Calculated properties

Crystal  Symmetry  System  Theory  Remark  Result  lab value
SnSb2Te4  R-3m  -1.5% uniaxial strain along [1-100]  rVV10  -  average volume per atom 34 A^3/atom  unstrained SnSb2Te4 (R-3m): volume = 31.94 Å³/atom (diffraction)
NiPdO2  No. 98  -  SCAN+rVV10  doubtful: it includes the strain energy of another functional's geometry  ΔE_f -0.9 eV atom⁻¹  -